HSE06 hybrid DFT gives monoclinic In3Al2As4Sb [C2, monoclinic] a theoretical largest Eg near the Fermi energy of 0.877 eV and a theoretical occupied-unoccupied gap of 0.877 eV.

PBE0-1/3 gives a N_O center (next to 3 Zr) in monoclinic lead zirconium oxide PbZrO3 [P21/c, monoclinic] (1 in 24) (remark: doubtful) a theoretical largest Eg near the Fermi energy of 3.714 eV.

TPSS predicts that a Re_Ta center in wolframite InTaO4 (1 in 4) has a theoretical largest Eg near the Fermi energy of 2.130 eV and a theoretical occupied-unoccupied gap of 0.417 eV.

HISS gives Cd substituting for V in Ca3VN3 [Cmcm] (1 in 4) a theoretical largest Eg near the Fermi energy of 1.024 eV, a theoretical occupied-unoccupied gap of 1.024 eV, a total spin moment ms of the cell of 1 μ_B and a largest on-site spin moment of 0.511 μ_B.

RS-DDH gives Pb4SSe3 [Cmmm] a theoretical largest Eg near the Fermi energy of 0.577 eV and a theoretical occupied-unoccupied gap of 0.577 eV.

r2SCAN+rVV10 gives a Cr_Ga center in α-AgGaO2 [R-3m, rhombohedral] (1 in 7) a theoretical largest Eg near the Fermi energy of 0.994 eV and a theoretical occupied-unoccupied gap of 0.994 eV. As measured, undoped AgGaO2 (R-3m) has an optical gap of 2.4 eV (powder, optical onset).

HSE06+D3(BJ) predicts that an As_Se center in monoclinic ZrSn2S4Se2 [C2/m, monoclinic] (1 in 12) has a theoretical largest Eg near the Fermi energy of 0.541 eV and a theoretical occupied-unoccupied gap of 0.000 eV.

DD-PBE0 predicts that a neutral Al_Fe center in trigonal iron aluminum fluoride FeAlF6 [P-31c, trigonal] (48-atom cell) has a theoretical largest Eg near the Fermi energy of 8.389 eV, a theoretical occupied-unoccupied gap of 8.389 eV, a total spin moment ms of the cell of 25 μ_B and a largest on-site spin moment of 4.379 μ_B.

evGW0@PBEsol predicts that rhombohedral RbBrCl2 [R-3m, rhombohedral] has a theoretical largest Eg near the Fermi energy of 5.339 eV and a theoretical occupied-unoccupied gap of 5.339 eV.

HSE06 hybrid DFT predicts that a Be_Si center in eulytine (Bi4Si3O12) (1 in 6) has a theoretical largest Eg near the Fermi energy of 4.579 eV, a theoretical occupied-unoccupied gap of 0.092 eV, a total spin moment ms of the cell of 2 μ_B and a largest on-site spin moment of 0.153 μ_B. Experiment gives undoped Bi4Si3O12 (I-43d) an optical gap of 4.35 eV (single crystal, transmission cut-off wavelength).

r2SCAN meta-GGA gives monoclinic silver manganese fluoride Ag2MnF5 [C2/c, monoclinic] a theoretical largest Eg near the Fermi energy of 1.457 eV and a theoretical occupied-unoccupied gap of 1.457 eV.

HSE06 hybrid DFT predicts that tetragonal GeSi4 [I-4m2, tetragonal] has a theoretical largest Eg near the Fermi energy of 1.165 eV and a theoretical occupied-unoccupied gap of 1.165 eV. In the lab, Si0.8Ge0.2 (alloy, amorphous) shows an optical gap of 1.62 eV (film, hydrogenated (a-Si1-xGex:H), glow discharge).

PBE0-1/3 gives a neutral V_W center in double perovskite Ca2CoWO6 (40-atom cell) a theoretical largest Eg near the Fermi energy of 3.083 eV, a theoretical occupied-unoccupied gap of 3.083 eV, a total spin moment ms of the cell of 14 μ_B and a largest on-site spin moment of 3.090 μ_B.

DFT (PBEsol) predicts that Ga substituting for Ge in rutile GeO2 [P42/mnm] (1 in 8) has a theoretical largest Eg near the Fermi energy of 1.755 eV and a theoretical occupied-unoccupied gap of 0.000 eV. When undoped GeO2 (rutile, P42/mnm) is measured, the band gap is 4.68 eV.

r2SCAN+rVV10 gives a neutral P_In center (site 2 of 3) in monoclinic indium gallium aluminum phosphide In4GaAl3P8 [Cm, monoclinic] (32-atom cell) a theoretical largest Eg near the Fermi energy of 0.662 eV and a theoretical occupied-unoccupied gap of 0.312 eV.

HSE06+D3(BJ) predicts that a Sb_Se center (site 2 of 2) in orthorhombic SeO2 [Pmc21, orthorhombic] (1 in 8) has a theoretical largest Eg near the Fermi energy of 1.978 eV, a theoretical occupied-unoccupied gap of 1.446 eV, a total spin moment ms of the cell of 1 μ_B and a largest on-site spin moment of 0.288 μ_B.